Computed values

At the DFT-LDA level, a freestanding sheet of S1 Se1 Sn1 (P-3m1) (2L) shows a conduction band minimum below the vacuum level of 5.35 eV.
At the GGA-PBEsol level, neutral interstitial hydrogen in As1 H1 Mg2 (P4/mmm) (32 atoms/cell) shows a largest displacement magnitude among host-lattice atoms of 0.993 Å.
At the MACE-MPA-0 (machine-learned potential) level, In1 Pd1 Sn1 (11-20) (P3m1) (film 5.1 angstroms in thickness) shows a surface energy of 0.56 J/m².
According to HSE06@PBE, neutral boron on the aluminum site (site 2 of 2) in Al1 B1 N2 (P3m1) ((0001) biaxial strain ε = -2% (indexed on the ordered crystal's axes), 32 atoms per cell) has a calculated largest E_g near the Fermi energy of 4.921 eV and a calculated HOMO-LUMO gap of 4.921 eV.
According to SevenNet-0 (machine-learned potential), In2 O7 Si1 Sn1 (010) (Cm) (film 13.3 angstroms in thickness) has a surface energy of 0.91 J/m².
According to r²SCAN, Ga2TeSe (P3m1) has a calculated bandgap of 0.68 eV. Experimentally, GaTe0.5Se0.5 (alloy, monoclinic, C2/m) has a band gap of 1.8 eV (nanostructure, photoluminescence).
At the GGA-PBE level, I substituting for Te (site 3 of 3) in a sheet of Hf2Te3S3 (under +1% of biaxial strain in its plane, 1 in 12) (remark: doubtful: it includes the strain energy of another functional's geometry) shows a substitution energy of -0.02 eV.
According to r²SCAN, lead at the silver position in Ag1 O1 Rb1 (I4/mmm) (1 in every 12 substituted) (remark: doubtful) has a total spin magnetic moment of the cell of 1 μ_B.
According to GGA-PBE, Co2 Eu1 Si2 (I4/mmm) has a largest on-site spin moment of 6.403 μ_B.
According to GGA-PBEsol, Ce1 Cu1 Sb2 (100) (P4/nmm) (film 4.3 angstroms in thickness) (remark: doubtful) has a mean density of states in a window of roughly ±0.2 eV centred on E_F of 1.889 states/eV per atom.
At the revPBE level, Ge1 Hf1 O4 (001) (I41/a) (film 7.9 angstroms in thickness) shows a conduction band minimum below the vacuum level of 3.81 eV.
At the DFT-LDA level, C1 Mg1 S1 Sn1 (11-20) (R3m) (film 5.7 angstroms in thickness) shows a valence band maximum below the vacuum level of 3.66 eV.